{"formula": "CsAuSe", "sg": "Cmcm", "case": "+2.25% biaxial strain in the (001) plane", "xc": "WC", "theoretical VBM–CBM gap [eV]": 1.61}
{"formula": "ordered Ge0.5Si0.5O2", "sg": "Cmmm", "case": "ε_[100] = -2.4%, uniaxial", "xc": "LDA", "theoretical VBM–CBM gap [eV]": 2.74}
{"formula": "SnSiO4", "sg": "Cmmm", "case": "on the lattice of TiSiO4", "xc": "GW (G₀W₀@LDA)", "theoretical VBM–CBM gap [eV]": 5.95}
{"formula": "ordered SrZr0.5Ti0.5O3", "sg": "Fm-3m", "xc": "RPBE", "theoretical VBM–CBM gap [eV]": 2.47}
{"formula": "ordered Zr0.5Ti0.5Si", "sg": "Pmn2_1", "case": "ε_[010] = -1.5%, uniaxial", "xc": "r2SCAN", "theoretical VBM–CBM gap [eV]": 0.00}
{"formula": "LaYAl2O6", "sg": "R32", "case": "+1% uniaxial strain along [0001], other dimensions held", "xc": "TPSS", "theoretical VBM–CBM gap [eV]": 4.68}
{"formula": "ordered Na0.5Li0.5MnTe2", "sg": "Pm", "xc": "HSE06", "theoretical VBM–CBM gap [eV]": 0.00}
{"formula": "wurtzite InN", "case": "ε_[1-100] = -0.75%, uniaxial", "xc": "LAK", "theoretical VBM–CBM gap [eV]": 0.21, "observed": "unstrained InN (P63mc): band gap 0.7 eV (photoluminescence)"}
{"formula": "zinc-blende GeC", "sg": "F-43m", "case": "ε_[111] = +3.6%, uniaxial", "xc": "PBE", "theoretical VBM–CBM gap [eV]": 1.53}
{"formula": "CaPbHf2O6", "sg": "Amm2", "xc": "GW (G₀W₀@PBE)", "theoretical VBM–CBM gap [eV]": 4.34}
{"formula": "ordered GaTe0.25Se0.25S0.5", "sg": "P3m1", "case": "-3% biaxial strain parallel to (0001)", "xc": "GW (G₀W₀@PBEsol)", "remark": "doubtful: the step to a band edge, which was taken from another method's bands, may not hold here", "theoretical VBM–CBM gap [eV]": 0.67}
{"formula": "cubic perovskite PbSnO3", "xc": "HSE06@PBE", "theoretical VBM–CBM gap [eV]": 3.08, "observed": "PbSnO3 (Fd-3m): band gap 2.8 eV (powder, UV-vis diffuse reflectance)"}
{"formula": "KHAs2O6", "sg": "P2_1/c", "case": "+2.4% biaxial strain parallel to (100)", "xc": "HSE06@PBE", "theoretical VBM–CBM gap [eV]": 4.45}
{"formula": "wurtzite BAs", "sg": "P6_3mc", "xc": "GW (G₀W₀@PBE)", "theoretical VBM–CBM gap [eV]": 1.73, "observed": "BAs (zincblende, F-43m): band gap 1.82 eV"}
{"formula": "RbI", "sg": "Pm-3m", "case": "fixed KI cell", "xc": "LDA", "theoretical VBM–CBM gap [eV]": 3.64, "observed": "unstrained RbI (rocksalt, Fm-3m): band gap 6.1 eV"}
{"formula": "AuCu5Sn6", "sg": "P-3m1", "case": "ε_[0001] = -0.75%, uniaxial", "xc": "r2SCAN", "theoretical VBM–CBM gap [eV]": 0.00}
{"formula": "Zr4Hf3N7", "sg": "C2/m", "case": "+3% biaxial strain parallel to (001)", "xc": "r2SCAN", "theoretical VBM–CBM gap [eV]": 0.00}
{"formula": "CrReO6", "sg": "P4/mmm", "xc": "PBEsol", "theoretical VBM–CBM gap [eV]": 0.00}
{"formula": "hexagonal CdS", "xc": "HSE06@PBE", "theoretical VBM–CBM gap [eV]": 2.04, "observed": "band gap 2.58 eV (at 1.3 K)"}
{"formula": "BiSbTe3", "sg": "Pmc2_1", "case": "under biaxial strain of +1.6% in the (001) plane, other dimensions fixed", "xc": "HSE06@PBE", "theoretical VBM–CBM gap [eV]": 0.78}
{"formula": "MgHg2PbS4", "sg": "P3m1", "xc": "PBEsol", "theoretical VBM–CBM gap [eV]": 0.45}
{"formula": "2H-SnS2", "sg": "P-3m1", "case": "+1.8% shear strain between [1-100] and [0001]", "xc": "PBE0", "theoretical VBM–CBM gap [eV]": 2.81, "observed": "SnS2 (P-3m1): band gap 2.2 eV (n-type)"}
{"formula": "ordered Sn0.5Ge0.5O2", "sg": "Cmmm", "case": "+1.5% biaxial strain parallel to (010)", "xc": "GW (G₀W₀@PBE)", "theoretical VBM–CBM gap [eV]": 1.53}
{"formula": "cubic AlP", "case": "fixed GaP cell", "xc": "GLLB-SC", "theoretical VBM–CBM gap [eV]": 2.72, "observed": "unstrained AlP (F-43m): band gap 2.45 eV (300 K, indirect)"}